{"formula": "La2LuO6Sc", "sg": "P-6m2", "case": "in the unit cell of Y2LuScO6", "xc": "HSE06", "calculated smallest direct gap [eV]": 5.184}
{"formula": "Al3As2P3SbTl3", "sg": "P31m", "xc": "PET-MAD-S 1.6 (machine-learned potential)", "volume [Å³ per atom]": 26.2}
{"formula": "Al2GaN4Y", "sg": "Pmmm", "xc": "AM05", "remark": "doubtful: it includes the strain energy of another functional's geometry", "formation energy [eV per atom]": -1.01}
{"formula": "MoN", "sg": "C2/m", "xc": "r2SCAN+D3(BJ)", "volume [Å³ per atom]": 11.5, "lab value": "MoN (P63mc): volume = 10.01 Å³/atom (diffraction)"}
{"formula": "Co2Ni2Si7Sn", "sg": "Fmm2", "case": "in the unit cell of Co2Ni2Si7Ge", "xc": "PBE", "density of states within about 0.4 eV of the Fermi level [states/eV per atom]": 0.207}
{"formula": "Mn2Al2PbGe", "sg": "P4mm", "xc": "PW91", "density of states within about 0.2 eV of the Fermi level [states/eV per atom]": 0.592, "spin polarisation near the Fermi level [%]": -65.53, "largest spin moment on one atom [μB]": 1.677}
{"formula": "CoFe2Pt", "sg": "Pmm2", "case": "(001) biaxial strain, ε = -0.8%", "xc": "PBE+rVV10L", "magnetic moment [μB per atom]": 1.94}
{"formula": "GeSi3O8", "sg": "C2", "case": "-1.5% biaxial strain in the (001) plane", "xc": "PBE", "hole mass (harmonic mean over directions) [m_e]": 2.485, "energy relative to the unstrained cell [meV/atom]": 1.728, "mean in-plane stress, positive in tension [GPa]": -0.858}
{"formula": "O6Sr2TiZr", "sg": "Fm-3m", "case": "in the unit cell of Ba2ZrTiO6", "xc": "PBE", "calculated smallest direct gap [eV]": 2.397}
{"formula": "MoWS2Se2", "sg": "P-6m2", "case": "+1.5% biaxial strain in the (0001) plane, other dimensions held", "xc": "GFN1-xTB (tight binding)", "calculated smallest direct gap [eV]": 1.215, "lab value": "MoWS2Se2 (alloy, P63/mmc): optical gap = 1.74 eV (nanostructure, UV-Vis absorbance)"}
{"formula": "ordered GaP0.8As0.2", "sg": "R3m", "xc": "PET-OMAD-S (machine-learned potential)", "lowest optical phonon at the zone centre (negative if imaginary) [cm⁻¹]": 48.41}
{"formula": "double perovskite Ca2CoO6Re", "xc": "r2SCAN", "largest spin moment on one atom [μB]": 2.520}